Computed values

Formula; Symmetry; System; experimental value; Theory; Result
LaOsSi3; I4mm, tetragonal; -; -; PET-MAD-S 1.6 (machine-learned potential); ΔHf -0.65 eV atom⁻¹
ScAsSe3; P21/m; -; -; DFT (PBEsol); "harmonic mean of the directional hole effective masses 0.507 mₑ; isotropic shear modulus μ (Hill approximation) 21.33 GPa; isotropic Young's modulus in the Voigt–Reuss–Hill (VRH) scheme 53.94 GPa; Poisson's ratio from the Hill-averaged bulk and shear moduli 0.264; isotropic aggregate VP 3.659 km s⁻¹"
WReS3Te; P3m1, trigonal; applied [0001]–[1-100] shear of +2.25%; -; r2SCAN+D3(BJ); "mean nearest-neighbor separation 2.451 Å; distance from sulfur to the closest atom in its first coordination shell 2.345 Å; longest S–neighbour distance in the first coordination sphere 2.413 Å"
ZrNbSi2As2; P4mm, tetragonal; -; -; HSE06 hybrid DFT; D(E) averaged from about 0.2 eV below to about 0.2 eV above EF 0.210 states/eV per atom
Hg3ZnTe4; Amm2, orthorhombic; at 2 gigapascals; -; DFT (PBEsol); mean atomic volume 31.5 Å3/atom
HfTiAl6; P4/mmm, tetragonal; -; -; MACE-MPA-0 (machine-learned potential); "isotropic shear modulus μ (Hill approximation) 66.19 GPa; isotropic Young's modulus in the Voigt–Reuss–Hill (VRH) scheme 167.0 GPa; elastic stiffness c11 181.6 GPa; elastic stiffness c12 85.19 GPa; elastic stiffness c13 83.66 GPa; elastic stiffness c33 181.9 GPa"
VCr3Se5S; P1, triclinic; -; -; r2SCAN meta-GGA; total magnetic moment per atom 1.10 μ_B/atom
Ga2In2As2PSb; P2, monoclinic; -; -; DFT (PBEsol); lowest zone-centre optic mode frequency (negative when imaginary) 48.29 cm^-1
perovskite calcium titanate; Pnma, orthorhombic; -; volume = 11.18 Å³/atom (diffraction); HSE06 hybrid DFT; mean atomic volume 11.1 Å3/atom
H6O2ICl; R3m, rhombohedral; under biaxial strain of -3% in the (0001) plane; -; r2SCAN+rVV10; mean atomic volume 13.2 Å3/atom
CsTaF3; Pm-3m, cubic; in the unit cell of CsVF3; -; r2SCAN meta-GGA; "mean nearest-neighbor separation 2.310 Å; mean bond length between the Ta site and its 6 nearest neighbours 2.133 Å"
Ag2HgGeSSe3; Cm, monoclinic; -; -; r2SCAN meta-GGA; ΔHf -0.26 eV atom⁻¹
LaTaN2O; Pmc2_1, orthorhombic; -; LaTaN2O (alloy, C2/m): static permittivity = 200; DFT (PBEsol); static dielectric constant ε0 89.1
Y4ZnGa3; P4/mmm; -; -; r2SCAN meta-GGA; theoretical Eg 0.00 eV
Ba2YAsO6; Fm-3m, cubic; in the unit cell of Ba2ScAsO6; -; DFT (PBEsol); theoretical Eg 3.93 eV
Mg2ZnAl6; C2/m, monoclinic; -; -; HSE06 hybrid DFT; D(E) averaged from about 0.2 eV below to about 0.2 eV above EF 0.304 states/eV per atom